DFT results

Within r²SCAN+rVV10, Li substituting for Si in A15 Mo3Si [Pm-3n] (1 in 8) is found to have a DOS near E_F (about ±0.4 eV) of 0.448 states/eV per atom.

Within r2SCAN meta-GGA, Sr2GaNbO6 [I4/m] (remark: doubtful) is found to have an electron effective mass m* of 1.46 m_0.

the Mg2SeTe(11-20) surface [R-3m, no. 166] (8.0 Å thick film) was studied in DFT-LDA, where its VBM depth below vacuum equals 4.91 eV.

A (110) slab of cobalt gallium germanide (Co4Ga3Ge) [P4/mmm, no. 123] (4.0 Å thick film) was studied in DFT (PBEsol), where its vacuum work function equals 4.85 eV.

intermetallic Au7Ag3 [C2/m, no. 12] was studied in r2SCAN meta-GGA (remark: doubtful: the k-mesh, or the interpolation on it, may be too coarse), where its a-axis length equals 14.80 Å, its unit cell dimension b equals 4.068 Å, its c lattice constant equals 5.895 Å and its lattice angle β of the conventional cell equals 100.4 °.

Within r2SCAN meta-GGA, intermetallic Mo4Fe3 [Cmmm, no. 65] (remark: doubtful) is found to have a DOS near E_F (about ±0.4 eV) of 0.921 states/eV per atom, a spin polarisation near the Fermi level of -2.23 % and a largest local magnetic moment (spin contribution) of 2.642 μB.

Zn substituting for In in InAl5P3Sb3 [P3m1] (1 in 4) was studied in r2SCAN meta-GGA (remark: doubtful: the moment doesn't fit the electron count, so bands are partly filled on this k-mesh), where its net spin magnetisation per cell equals 0.556 μB and its largest local magnetic moment (spin contribution) equals 0.067 μB.

intermetallic Sc3HfPd4 [R-3m, no. 166] was studied in DFT (PBEsol), where its DOS near E_F (about ±0.2 eV) equals 0.742 states/eV per atom, its G_VRH equals 41.43 GPa, its isotropic Young's modulus in the Voigt–Reuss–Hill (VRH) scheme equals 112.2 GPa, its single-crystal elastic constant C11 equals 189.8 GPa, its single-crystal elastic constant C12 equals 107.1 GPa and its single-crystal elastic constant C13 equals 93.23 GPa.

magnesium copper phosphide (MgCuP) [P-62m, no. 189] was studied in r²SCAN+rVV10, where its volume per atom equals 14.5 Å³/atom.

A (11-20) slab of indium oxide (In2O3) [R-3, no. 148] (5.5 Å thick film) was studied in HSE06 hybrid DFT, where its calculated smallest valence-to-conduction band gap at the same k-point equals 2.567 eV. As measured, bulk In2O3 (cubic bixbyite, Ia-3) has a band gap of 2.7 eV (single crystal, photoemission).

Within r²SCAN+D3(BJ), a nanosheet of tantalum tungsten selenide (Ta3WSe8) [Cm, no. 8] (2-layer) is found to have a DOS near E_F (about ±0.2 eV) of 0.429 states/eV per atom.

cobalt silicide (CoSi31) [P1, no. 1] (pair in the far arrangement) was studied in r2SCAN meta-GGA (remark: doubtful: a label or description may not fit the structure that was computed), where its minimum distance between the two cobalt atoms equals 3.833 Å.

Within r2SCAN meta-GGA, neutral Sc on the Pd site in intermetallic Sc2Pd2Sn [R-3m, no. 166] (35 atoms/cell) is found to have a mean outward NN displacement Δr around the defect of 0.061 Å and a maximum host-atom displacement of 0.290 Å.

Within r²SCAN+D4, neutral I on the Br site in a sheet of Bi2O2BrI (24 atoms/cell) is found to have a calculated max. energy gap near E_F of 1.929 eV and a calculated energy gap between occupied and unoccupied states of 1.929 eV.

I substituting for Te (site 1 of 2) in Cd3Hg3S4Te2 [P3m1] (1 in 6) was studied in DFT (PBEsol) (remark: doubtful), where its substitution energy equals -0.20 eV.

Within WC, intermetallic LuLi3Ag2 [C2/m, no. 12] is found to have a DOS near E_F (about ±0.4 eV) of 0.533 states/eV per atom.

Neutral H in an interstitial position in rubidium scandium mercury bromide (RbScHgBr6) [P312, no. 149] (pure-element reservoirs, 27-atom supercell) was studied in LAK (remark: doubtful: it includes the strain energy of another functional's geometry), where its defect formation enthalpy ΔH_f equals 1.43 eV.

A film, in (11-20) orientation, of intermetallic LaAg2Zn (thickness: approx. 11 Å, indexing: ordered cell) was studied in DFT (PBEsol), where its DOS near E_F (about ±0.2 eV) equals 0.801 states/eV per atom.

A (110) slab of barium strontium silicide (BaSrSi) [F-43m, no. 216] (5.5 Å thick film) was studied in DFT-LDA, where its surface energy σ equals 0.64 J/m^2.

Li6BiSb [C2/m] was studied in DFT (PBEsol), where its average distance from Bi to its 11 nearest neighbors equals 2.917 Å and its average distance from Sb to its 11 nearest neighbors equals 2.888 Å.

intermetallic La6In2Al [P-62m, no. 189] was studied in mBEEF, where its DOS near E_F (about ±0.2 eV) equals 1.234 states/eV per atom.

BaMnP2O7 [P-1, no. 2] was studied in DFT (PBEsol), where its total magnetic moment per atom equals 0.45 μB per atom.

Within PET-MAD-S 1.6 (machine-learned potential), Si replacing B (site 3 of 5) in GaB5P6 [P1, no. 1] (1/10 substitution) is found to have a substitution energy of 0.61 eV.

Within HSE06 hybrid DFT, C replacing O (next to 1 Ta) in barium calcium tantalum oxide (Ba4CaTa3O12) [Im-3m, no. 229] (4.17% C-doped) is found to have a DOS near E_F (about ±0.4 eV) of 0.000 states/eV per atom.

Within r2SCAN meta-GGA, intermetallic Au7Cd2Ag [Cm, no. 8] (remark: doubtful: the k-mesh, or the interpolation on it, may be too coarse) is found to have an a-axis length of 15.08 Å, a unit cell dimension b of 4.100 Å, a c lattice constant of 5.893 Å and a lattice angle β of the conventional cell of 100.0 °.

A sheet of HfZrTaS6 [Cm] (2 layers) was studied in r²SCAN+D3(BJ), where its avg. NN distance r_NN equals 2.496 Å, its vertical distance between the top and bottom atoms equals 8.886 Å and its mean interlayer d-spacing equals 5.901 Å.

Ba8SnGe3P8 [P1, no. 1] was studied in r2SCAN meta-GGA, where its average distance from Sn to its 3 nearest neighbors equals 2.527 Å.

Within DFT (PBEsol), the intermetallic PtAg2(100) surface [P2/m, no. 10] (6.9 Å thick film) is found to have a DOS near E_F (about ±0.2 eV) of 0.428 states/eV per atom.

ZnAlAsS [R3m] was studied in r²SCAN+rVV10 (remark: doubtful: it includes the strain energy of another functional's geometry), where its enthalpy of formation equals -0.81 eV/atom.

gallium aluminum arsenide (Ga3Al2As5) [C2/m, no. 12] was studied in v2-sregTM, where its DOS near E_F (about ±0.4 eV) equals 0.448 states/eV per atom.

Within BEEF-vdW, neutral O in an interstitial position in intermetallic Hf3Cu2Zn9 [C2/m, no. 12] (pure-element reservoirs, 28-atom supercell) (remark: doubtful: it includes the strain energy of another functional's geometry) is found to have a defect formation enthalpy ΔH_f of -2.77 eV.

Within DFT (PBEsol), Ti replacing Hf in Hf4GeSi [P4/mcc, no. 124] (1/16 substitution) is found to have a DOS near E_F (about ±0.4 eV) of 0.478 states/eV per atom.